DFT results

| formula | symmetry | functional | Reuss lower bound on the bulk modulus at T = 300 K from GGA-PBEsol [GPa] | experiment |
|---|---|---|---|---|
| K₆Ba₃P₄ | R3m, No. 160 | PBEsol, Reuss's bound at 300 K | 20.6 | - |
| CuZn | Pnma, No. 62 | PBEsol, Reuss's bound at 300 K | 125 | CuZn (Pm-3m): bulk modulus = 116.2 GPa (298 K, adiabatic) |
| PrCoO3 | R-3c | PBEsol, Reuss's bound at 300 K | 197.7 | PrCoO3 (Pnma): bulk modulus = 168 GPa (295 K, lattice parameters under high pressure) |
| Heusler LiPd2Ga | Fm-3m | PBEsol, Reuss's bound at 300 K | 127.9 | - |
| Zr5AgSn3 | P63/mcm | PBEsol, Reuss's bound at 300 K | 114.2 | - |
| SmPaN2 | R-3m | PBEsol, Reuss's bound at 300 K | 184 | - |
| Sm₃InC | Pm-3m, No. 221 | PBEsol, Reuss's bound at 300 K | 72 | - |
| Ni3InN | Pm-3m | PBEsol, Reuss's bound at 300 K | 197 | - |
| ThAlGeSi | Cmcm, No. 63 | PBEsol, Reuss's bound at 300 K | 92 | - |
| Th₂Mo₂C₃ | C2/m, No. 12 | PBEsol, Reuss's bound at 300 K | 168.4 | - |
| ThSi2 | P6/mmm | PBEsol, Reuss's bound at 300 K | 112 | - |
| hexagonal ZrP | P6₃/mmc, No. 194 | PBEsol, Reuss's bound at 300 K | 142 | - |